When unstrained Cs3Bi2Br9 (P-3m1) is measured, the volume is 38.79 Å³/atom (diffraction). PBEsol gives Cs₃Bi₂Br₉ (P3̄m1) (+1.5% uniaxial strain along [1-100]) an atomic volume of 38.3 Å³ per atom.